HfV2 (space group I4/mmm)
functional: GGA-PBEsol
electron-phonon resistivity at 300 K: 42.9 micro-ohm cm
experiment: HfV2 (Fd-3m): resistivity 70 μΩ cm (polycrystal, 293 K, four-probe)

Ir2Ru (space group Immm)
functional: r²SCAN
electron-phonon resistivity at 300 K: 7.2 micro-ohm cm

Ca3AuAl3Ge2 (space group P-62m)
functional: GGA-PBEsol
remark: doubtful
electron-phonon resistivity at 300 K: 40.8 micro-ohm cm

C15 TaV$_2$
functional: GGA-PBEsol
electron-phonon resistivity at 300 K: 81.2 micro-ohm cm